Simulation summary

When LiDy2TaO6 in P21/c is calculated with r2SCAN+rVV10 (remark: 4f levels left out), the calculated band gap E_g is 4.62 eV.

We ran r2SCAN, without spin-orbit coupling, over all directions on Sr2OI2 in Ibam and found that its electron effective mass m* is 0.52 m₀.

We ran r2SCAN on Mg5CdS6 in C2/m and found that its magnetization M is 0.00 Bohr magnetons per atom.

We ran r2SCAN+DMFT at 600 K with no U on the anions and a fixed double counting, paramagnetic, from the conductivity under 0.5 eV on K3Co4As4 in I-43m (double counting: fixed, bands: r2scan, kelvin: 600, wavelength: 5000) and found that its ħω_p (DMFT, σ(ω) integrated from 0 to 0.5 eV) is 2.97 eV.

When V8O8(CO2)F8 in P-1 is calculated with r2SCAN+U, the shear modulus of elasticity is 36 GPa and the tensile modulus is 97 GPa.

We ran r2SCAN on MnInAlS4 in I-4 and found that its magnetization M is 0.00 Bohr magnetons per atom.

When K6LiCu3Si2As6 in R32 is calculated with HSE06, the calculated band gap with SOC is 0.65 eV.

When half-Heusler LuNiBi in F-43m (temperature: 300, bands: hse06, carriers: holes, doping: 19) is calculated with strained cells' levels (r2SCAN, without spin-orbit coupling), the deformation potential E_def of the valence band is 2.3 eV.

When wurtzite-derived Mg2SbN3 (010) is calculated with r2SCAN+rVV10, the specific surface energy is 1.69 J/m^2.

When NaAlTe2 (101) in I-42d is calculated with r2SCAN+rVV10, the specific surface energy is 0.40 J/m^2.

When the (10-13) surface of CaCu2Ga in P63/mmc is calculated with r2SCAN, the vacuum work function is 3.64 eV.

We ran Boltzmann transport at a constant relaxation time (r2SCAN's bands fitted to HSE06's, with spin-orbit coupling) on AgGa3Sb2Te2 in P-4m2 (temperature: 900, bands: hse06) and found that its Seebeck coefficient S at 900 K and zero doping is -200 uV/K.

We ran r2SCAN on Co3PtGa4 in P4/mmm and found that its magnetization M is 0.04 Bohr magnetons per atom.

When the (116) surface of ZrNi2Al4Si in I4/mmm (no spin) is calculated with r2SCAN+rVV10, the vacuum work function is 4.27 eV.

When Sc2Hf5N8 in I4/mmm (pH: 7) is calculated with a Pourbaix diagram (r2SCAN, with tabulated energies of ions and oxides), the Pourbaix decomposition energy at pH 7 and 1.23 V is 3.62 eV/atom, the fraction of non-O, non-H atoms dissolved or released as gas at pH 7 and 1.23 V is 53 % and the V(O-containing solid products)/V(parent) at pH 7, E = 1.23 V is 1.3.

We ran the Boltzmann equation for a metal (on r2SCAN's electron-phonon coupling, with PBEsol's spin-orbit correction) on CrB-type TaB (spin-orbit: if heavy) and found that its electron-phonon resistivity ρ_e-ph at T = 300 K is 11.14 micro-ohm cm, its phonon-limited resistivity at 300 K along the most conductive direction (r2SCAN, with any spin-orbit correction) is 9.93 micro-ohm cm, its resistivity anisotropy ρ_max/ρ_min (r2SCAN, with any spin-orbit correction) is 1.48, its electron MFP at 300 K (r²SCAN, incl. SOC correction if any) is 16.5 nm, its Drude momentum relaxation time of electrons at 300 K in r2SCAN, with any spin-orbit coupling correction included is 21.0 fs and its line resistivity at 8 nm linewidth and 300 K (square cross-section, r2SCAN with any spin-orbit coupling correction) is 26.0 micro-ohm cm. Experimentally, it has a resistivity of 100 μΩ cm (293 K).

We ran r2SCAN+rVV10 on Ba3PdO4 in Cmcm and found that its magnetization M is 0.00 Bohr magnetons per atom.

When Co3RuBe4 in Fmm2 (gap: HSE06, wavelength: 248, period: 100, width: 30, height: 150) is calculated with r2SCAN, with independent particles, the optical constant n of the film at a wavelength of 248 nm is 1.50 and the extinction coefficient k of the film at 248 nm is 1.87.

We ran r2SCAN on ScHf2Ir2PdBiSb2 in Imm2 and found that its crystallographic density D_x is 11.62 g/cc, its formation energy ΔE_cp relative to the most competing phases is 49 meV/atom and its cohesive energy (E_coh) is 5.67 eV/atom.

We ran Boltzmann equation in PET-MAD, on a structure that the potential relaxed and DFT didn't on Mg2SeS in P3m1 (temperature: 300) and found that its orientationally averaged κ_ph at T = 300 K from the BTE with MLIP force constants is 19.62 W/mK, its largest eigenvalue of the κ_l tensor at 300 K (MLIP + BTE) is 21.67 W/mK, its MLIP-BTE phonon thermal conductivity at 300 K, minimised over all directions is 15.53 W/mK, its lattice thermal conductivity anisotropy ratio κ_max/κ_min at 300 K (BTE, machine-learned potential) is 1.40, its isotropic average of κ_l at 300 K in the absence of isotopic disorder (MLFF-based Boltzmann transport calculation) is 21.01 W/mK and its phonon ⟨Γ/ω⟩ at 300 K (MLIP, BTE) is 0.71 %.

When the (100) surface of HBO2 in C2 is calculated with r2SCAN, the specific surface energy is 0.18 J/m^2.

When La6MgIn in P-6m2 is calculated with r2SCAN, the volume per atom is 33.5 Å³/atom.

We ran r2SCAN+rVV10 on Bi3Te2S2 in C2/m and found that its magnetization M is 0.00 Bohr magnetons per atom.

We ran r2SCAN+rVV10 on RuAsTe in P21/c and found that its shear modulus of elasticity is 91 GPa and its tensile modulus is 222 GPa.

When ilmenite-type MgGeO3 in R-3 is calculated with HSE06, the calculated direct band gap is 6.15 eV, the crystallographic density D_x is 4.97 g/cc and the formation energy ΔE_cp relative to the most competing phases is 14 meV/atom. Experiment gives it a density of 4.97 g/cm³ (ilmenite). Experiment gives MgGeO3 (Pbca) an optical gap of 5.68 eV (polycrystal, 295 K, diffuse reflectance).

We ran r2SCAN on YAlTeO6 in P312 and found that its electronic dielectric permittivity ε_el (r2SCAN meta-GGA) is 3.48.

We ran r2SCAN with independent particles and HSE06's gap, where absorption reaches 1 per μm on Li2Tl12TiNb6O24 in C2/m and found that its photon energy at which the absorption coefficient reaches 1 μm⁻¹ is 3.51 eV.

We ran r2SCAN+rVV10 on V6GaAs in F4132 and found that its crystallographic density D_x is 7.10 g/cc, its formation energy ΔE_cp relative to the most competing phases is 28 meV/atom, its cohesive energy (E_coh) is 4.83 eV/atom and its N(E_F) is 1.34 per eV per atom.

We ran r2SCAN+U on Ba10HgPtV6O24 in P3 and found that its crystallographic density D_x is 5.34 g/cc.

We ran r2SCAN+U on La4Ni2ZrTiO12 in P-1 and found that its volume per atom is 12.7 Å³/atom.

We ran r2SCAN+U on FeAu2RhO4 in R-3m and found that its volume per atom is 12.6 Å³/atom.

We ran r2SCAN+DMFT at 600 K with no U on the anions, paramagnetic, from the conductivity under 0.5 eV on Mg4Ni6Ge2AsO16 in C2/m and found that its ħω_p (DMFT, σ(ω) integrated from 0 to 0.5 eV) is 1.87 eV.